First-principles data

At the r2SCAN+U level, monoclinic In₂O₇V₂ [C2/m] shows an atomic volume of 13.3 Å³ per atom.

According to DFT (r2SCAN), Cu2Ga2SF6 [Fd-3m] has an atomic volume of 12.5 Å³ per atom.

According to DFT (r2SCAN), hexagonal C₂GaMoSc₂ [P6₃/mmc] has an atomic volume of 14.1 Å³ per atom.

According to DFT (r2SCAN), tetragonal Cd₂O₆Os [P4₂/mnm] has an atomic volume of 13.1 Å³ per atom.

According to DFT (r2SCAN), HfV3WOs [R3m] has an atomic volume of 15.2 Å³ per atom.

According to DFT (r2SCAN), cubic Hf₇N₈Sr [Fm3̄m] has an atomic volume of 12.1 Å³ per atom.

At the DFT (r2SCAN) level, hexagonal C₆CdGe₄Hf₁₂Pb [P6̄] shows an atomic volume of 16.5 Å³ per atom.

At the DFT (r2SCAN) level, Lu15Co16Ni17 [F-43m] shows an atomic volume of 14.4 Å³ per atom.

According to r2SCAN+U, triclinic Cu₃FNi₄O₂₇P₈Rb [P1] has an atomic volume of 11.5 Å³ per atom.

At the DFT (r2SCAN) level, YOI [P4/nmm] shows an atomic volume of 24.6 Å³ per atom.

According to r2SCAN+rVV10, rhombohedral Sb2Te3 [R-3m] has an atomic volume of 32.8 Å³ per atom. In experiments on Sb2Te3 (R-3m), the volume is 31.24 Å³/atom (diffraction).

According to DFT (r2SCAN), tetragonal Co₂FeMn [P4/mmm] has an atomic volume of 11.5 Å³ per atom.

At the DFT (r2SCAN) level, monoclinic Co₇Ga₁₆Sc [C2/m] shows an atomic volume of 15.4 Å³ per atom.

According to r2SCAN+U+rVV10, monoclinic Cu₃O₄ [C2/m] has an atomic volume of 11.7 Å³ per atom.

At the DFT (r2SCAN) level, YBi4 [R-3m] shows an atomic volume of 33.7 Å³ per atom.

According to DFT (r2SCAN), triclinic BiO₆Y₃ [P1̄] has an atomic volume of 15.7 Å³ per atom.